Crystal & Space group & System & Method & Average volume per atom [A^3/atom] & measured \\
\hline
C₄H₅BrClN₃ & P-1, no. 2 & pressure: 1 GPa & HSE06+D3(BJ) & 11.2 & C4H5BrClN3 (P-1) at ambient pressure: volume 11.97 Å³/atom (158 K, diffraction) \\